1. HfB (hafnium monoboride) in P21/m, #11: BEEF-vdW density of states within about 0.4 eV of the Fermi level 0.522 states/eV per atom
2. As1 In4 P2 Sb1 in I-42m, #121: r²SCAN (remark: without LO-TO splitting) highest zone-center phonon frequency 303 cm-1
3. La1 Pt2 Ti1 Zn1 in I-4m2, #119, under biaxial strain of +2.25% in the (100) plane, other dimensions fixed: SevenNet-l3i5 (machine-learned potential) energy relative to the unstrained cell 13.58 meV/atom, mean in-plane stress, positive in tension 4.510 GPa
4. InSb in P21/m: PET-OMat-S (machine-learned potential) volume 28.5 Å³/atom; vs experiment: InSb (F-43m): volume = 34.12 Å³/atom (diffraction)
5. Bi1 Ga1 O3 in Pmc21, #26: PBEsol mean electron effective mass 0.43 m_e
6. Ca1 Cu1 La1 Ni1 in Amm2, #38: LDA formation energy -0.18 eV/atom
7. C3 Ta1 Ti2 W3 in P3m1, #156: HSE06 computed band gap 0.00 eV
8. Al1 As1 Ga2 P2 in P-3m1, #164: r²SCAN (remark: without LO-TO splitting) highest zone-center phonon frequency 283 cm-1